Computed values

We ran r2SCAN+U on ilmenite TiNiO3 (space group R-3) and found that its volume is 10.1 Å^3/atom. As measured, it has a volume of 10.08 Å³/atom (diffraction).